Simulation summary

Task: estimate the BEEF-vdW result for Sc3In3TiSe8 in R-3m.
Answer: formation energy -1.18 eV per atom

Q: What does PBE0 give for trigonal O6PbSrTe in P312, #149?
A: The theoretical band gap is 4.19 eV.

Task: estimate the r2SCAN meta-GGA result for Mg2Sc2Ti in I4/mmm (+1.5% shear strain between [001] and [110]).
Answer: mean distance to the nearest neighbour 3.034 Å, shortest distance from Ti to its first shell of neighbours 3.007 Å and longest distance from Ti to its first shell of neighbours 3.199 Å

Q: What does HSE06 hybrid DFT give for rhombohedral Mg2Nb2O8Sr in R3m, #160?
A: The theoretical band gap is 5.19 eV.

Task: estimate the r2SCAN meta-GGA result for MnFe5CoGe in Cm (remark: doubtful).
Answer: volume 11.9 Å³ per atom

Task: estimate the r²SCAN+D3(BJ) result for triclinic C9H8ClNO3 in P-1, #2 (under 3 GPa pressure).
Answer: volume 8.9 Å³ per atom
As measured, C9H8ClNO3 (P-1) at ambient pressure has a volume of 10.76 Å³/atom (120 K, diffraction).

Task: estimate the HSE06 hybrid DFT result for tetragonal ordered FrNa0.5Li0.5Se in P-4m2, #115 (under uniaxial strain of +3% in the [100] direction).
Answer: onset of strong absorption (10 per μm) 3.861 eV, reflectance at 589 nm 13.06 %, refractive index at 589 nm 2.132, extinction coefficient at 589 nm 0.000, refractive index at 193 nm 1.689 and extinction coefficient at 193 nm 1.492

Task: estimate the r2SCAN meta-GGA result for monoclinic CoRhScSi2 in C2, #5 (under uniaxial strain of +1% in the [100] direction).
Answer: lattice constant a 5.535 Å, lattice constant b 16.37 Å, lattice constant c 5.550 Å, density 6.010 g/cm³, mean distance to the nearest neighbour 2.396 Å and shortest distance from Si to its first shell of neighbours 2.222 Å

Task: estimate the HISS result for TaW4Mo4 in I4/mmm.
Answer: volume 15.8 Å³ per atom

Q: What does PET-OMat-S (machine-learned potential) give for hexagonal LiS in P63/mmc, #194?
A: The volume is 16.4 Å³ per atom.

Q: What does vdW-DF3-opt1 give for orthorhombic S3Sr in Aea2, #41 (biaxial ε∥ = +2.4%, (001) plane) (remark: doubtful: the result may have an error that comes from the set-up or the analysis)?
A: The mean electron effective mass is 0.82 electron masses.

Task: estimate the MS1 result for hexagonal N8Pb3Si3 in P-6, #174 (biaxial ε∥ = -1.6%, (0001) plane).
Answer: energy relative to the unstrained cell 6.265 meV/atom and mean in-plane stress, positive in tension -4.019 GPa

Task: estimate the revTPSS result for HfMgTi2Sb2 in I4mm (on the lattice of HfMgTi2Bi2) (remark: doubtful: the average over energy may be far from the value at the Fermi level itself, and can even change the other way).
Answer: density of states within about 0.2 eV of the Fermi level 0.848 states/eV per atom

Task: estimate the DFT (PBEsol) result for cubic CoIrTaZn in F-43m, #216.
Answer: elastic constant C12 226.4 GPa, elastic constant C44 121.1 GPa, largest spin moment on one atom 0.880 μB, Poisson's ratio (Hill average) 0.373, longitudinal speed of sound in a polycrystal 4.736 km/s and transverse speed of sound in a polycrystal 2.130 km/s

Q: What does r2SCAN meta-GGA give for ScHOSe in P21/m?
A: The mean electron effective mass is 1.24 electron masses.

Task: estimate the DFT (PBEsol) result for scheelite-type O4PbW in I41/a, #88 (under uniaxial strain of +1% in the [001] direction).
Answer: theoretical band gap 3.09 eV
In experiments on unstrained O4PbW (scheelite, I41/a), the band gap is 3.9 eV.